Simulation summary

1. orthorhombic CuFeS₂ (copper iron disulfide) (Pna2₁): hybrid DFT (HSE06) computed direct band gap 1.59 eV; vs expt.: CuFeS2 (I-42d): smallest direct gap 0.76 eV (film, spectroscopic ellipsometry)